First-principles data

* tetragonal MgAuZn2 [I4/mmm, tetragonal]: PBEsol formation energy -0.27 eV/atom
* rhombohedral Li3In2 [R-3m, rhombohedral]: r2SCAN formation energy -0.38 eV/atom [experiment: formation enthalpy = -130.5 kJ/mol (298 K, solution calorimetry in liquid tin)]
* monoclinic P4Se4 [P21/c, monoclinic]: r2SCAN+rVV10 formation energy -0.04 eV/atom
* tetragonal Cu8TlAl27As18Se18 [P-4m2, tetragonal]: HSEsol formation energy -0.67 eV/atom